Compound  Space group  Case  Method  Remark  Result  observed
SrMn2Sn2  I4/mmm  -  DFT (LDA)  -  magnetization M 0.00 μB per atom  -
Ag<sub>3</sub>PS<sub>4</sub> (silver tetrathiophosphate)  Pmn2<sub>1</sub>, no. 31  +1% biaxial strain in the (001) plane  r2SCAN+D3(BJ)-ATM  -  energy difference ΔE with respect to the unstrained lattice 1.114 meV per atom; average in-plane stress (tensile positive) 0.877 GPa  -
NaYO<sub>2</sub> (sodium yttrium oxide)  R3m, no. 160  -  SCAN  -  calculated energy band gap 4.55 eV  -
GaIn<sub>3</sub>B<sub>2</sub>As<sub>6</sub>  P3m1, no. 156  -  MACE-MPA-0 (machine-learned potential)  without LO-TO splitting  highest phonon wavenumber at q = 0 (without LO–TO splitting) 493 1/cm  -
AlRu<sub>4</sub>Ti<sub>3</sub>  R-3m, no. 166  -  SCAN  -  formation energy from the elements -0.93 eV per atom  -
MoNaLiSe<sub>4</sub>  I-4, no. 82  -  DFT-r2SCAN  without LO-TO splitting  highest phonon wavenumber at q = 0 (without LO–TO splitting) 350 1/cm  -
Ti<sub>4</sub>PAsBiSb  P2/m, no. 10  +1.5% biaxial strain in the (001) plane  DFT-PBEsol  without LO-TO splitting  highest phonon wavenumber at q = 0 (without LO–TO splitting) 441 1/cm  -
SnGeTe3  P-31m  -  PET-MAD-S 1.6 (machine-learned potential)  doubtful: it includes the strain energy of another functional's geometry  formation energy from the elements -0.17 eV per atom  -
CdCaSr  P4/nmm, no. 129  -  DFT-r2SCAN  -  DOS near E<sub>F</sub> (about ±0.2 eV) 0.976 states/eV per atom  -
ZrHfN<sub>2</sub>  P-3m1, no. 164  -  DFT-PBEsol  -  formation energy from the elements -1.87 eV per atom  -
GeSiC<sub>2</sub>  R3m, no. 160  +0.5% uniaxial strain along [0001]  DFT-HSE06  -  calculated energy band gap 1.10 eV  -
Al<sub>4</sub>P<sub>3</sub>As  P-4m2, no. 115  -  MACE-MPA-0 (machine-learned potential)  -  bulk modulus 94 GPa  -
SrSi<sub>2</sub> (strontium disilicide)  Pnma, no. 62  -  DD-RSH-CAM  -  calculated energy band gap 1.13 eV  SrSi2 (P4132): band gap 0.04 eV (infrared optical conductivity)
Zr<sub>3</sub>MgN  Pmmm, no. 47  -1.2% biaxial strain in the (100) plane  DFT-HSE06  -  mean atomic volume 18.7 Å³ per atom  -
wurtzite InN  P63mc  -2.4% uniaxial strain along [11-20]  PET-MAD-S 1.6 (machine-learned potential)  -  mean atomic volume 15.4 Å³ per atom  unstrained InN (P63mc): volume 15.39 Å³/atom (diffraction)
SiGe<sub>7</sub>  P-4m2, no. 115  -1% uniaxial strain along [110]  DFT (LDA)  -  lowest zone-centre optic mode frequency (negative when imaginary) 67.43 1/cm  -
Ni2B  I4/mcm  at 8 GPa  HSE12s  -  lowest zone-centre optic mode frequency (negative when imaginary) 136.6 1/cm  -
Cd<sub>2</sub>BeS<sub>3</sub>  Cmc2<sub>1</sub>, no. 36  -  DFT (LDA)  -  calculated energy band gap 1.78 eV  -
Hf2ZrTaN4  P3m1  -  DFT-PBEsol  -  DOS near E<sub>F</sub> (about ±0.2 eV) 0.339 states/eV per atom; polycrystalline shear modulus in the Voigt-Reuss-Hill approximation 170.9 GPa; Young's modulus (Voigt–Reuss–Hill average) 429.5 GPa; second-order elastic constant C<sub>11</sub> 552.8 GPa; second-order elastic constant C<sub>12</sub> 156.9 GPa; second-order elastic constant C<sub>13</sub> 166.4 GPa  -
InAlS2  I4/mcm  -  DFT (LDA)  -  mean atomic volume 21.3 Å³ per atom  -
zeta′-SnAu<sub>5</sub>  -  -  AM05  -  DOS near E<sub>F</sub> (about ±0.4 eV) 0.273 states/eV per atom  -
CuRhYMg  F-43m, no. 216  -  DFT-HSE06  -  DOS near E<sub>F</sub> (about ±0.2 eV) 0.490 states/eV per atom; mean Fermi speed 6.568 10⁵ m/s  -
Al<sub>4</sub>PAsSb<sub>2</sub>  I-42m, no. 121  -  B1WC  -  calculated energy band gap 1.35 eV  -
Zr2PSeS  P2/m  -  r2SCAN+D3(BJ)  -  mean atomic volume 21.6 Å³ per atom  -